rhombohedral CsYO<sub>2</sub> [R-3m]
functional: r2SCAN+rVV10
modulus of rigidity (G): 49 GPa
E: 125 GPa

monoclinic CaPbLuTaO<sub>6</sub> [P2<sub>1</sub>]
functional: r²SCAN
modulus of rigidity (G): 67 GPa
E: 174 GPa

cubic Zn<sub>3</sub>Ni<sub>13</sub>O<sub>16</sub> [Pm-3n]
functional: r2SCAN+U
modulus of rigidity (G): 101 GPa
E: 261 GPa

CsCuPTe2Se [P21/c]
functional: r²SCAN
modulus of rigidity (G): 7 GPa
E: 18 GPa

chalcopyrite CdGeAs2 [I-42d]
functional: r2SCAN+rVV10
modulus of rigidity (G): 31 GPa
E: 80 GPa
expt.: shear modulus = 29.5 GPa, Young's modulus = 74 GPa

rhombohedral AuSiP [R3m]
functional: r²SCAN
modulus of rigidity (G): 43 GPa
E: 110 GPa

hexagonal TiRe<sub>4</sub>N<sub>3</sub> [P6<sub>3</sub>/mmc]
functional: r²SCAN
modulus of rigidity (G): 212 GPa
E: 538 GPa

LiCuS [F-43m]
functional: r2SCAN+D4
modulus of rigidity (G): 46 GPa
E: 115 GPa